{"formula": "CsCl-type CoSi", "sg": "Pm-3m", "xc": "PET-OMat-S (machine-learned potential)", "remark": "without LO-TO splitting", "highest-frequency Γ mode without LO–TO splitting [cm⁻¹]": 265, "experimental value": "CoSi (P213): highest zone-centre phonon 420 cm⁻¹ (single crystal, infrared reflectivity)"}
{"formula": "NiTlF6", "sg": "R-3", "xc": "HSE06 hybrid DFT", "magnetic moment per atom [Bohr magnetons per atom]": 0.12}
{"formula": "SnTiZrS6", "sg": "P3m1", "case": "-1% uniaxial strain along [11-20]", "xc": "TPSSh", "calculated bandgap [eV]": 1.08}
{"formula": "InAgPdMg", "sg": "F-43m", "xc": "MACE-MPA-0 (machine-learned potential)", "remark": "without LO-TO splitting", "highest-frequency Γ mode without LO–TO splitting [cm⁻¹]": 201}
{"formula": "ordered Ta0.25Nb0.75", "sg": "P2/m", "case": "on the lattice of TaMo3", "xc": "GGA-PBEsol", "remark": "doubtful", "mean carrier speed at the Fermi energy [10⁵ m/s]": 4.683}
{"formula": "Ag4PdRh", "sg": "Pmmm", "xc": "GGA-PBEsol", "formation energy [eV per atom]": 0.11}
{"formula": "Si3GeSn2", "sg": "I-4m2", "xc": "B3LYP", "calculated lowest direct band-gap energy E_dir [eV]": 1.258}
{"formula": "MgLaNi2Bi2", "sg": "P-3m1", "xc": "GGA-PBEsol", "density of states N(E) averaged over approximately E_F ± 0.2 eV [states/eV per atom]": 0.570, "Hill shear modulus [GPa]": 30.36, "polycrystalline Young's modulus (Hill) [GPa]": 81.22, "second-order elastic constant C11 [GPa]": 143.0, "second-order elastic constant C12 [GPa]": 72.47, "second-order elastic constant C13 [GPa]": 58.03}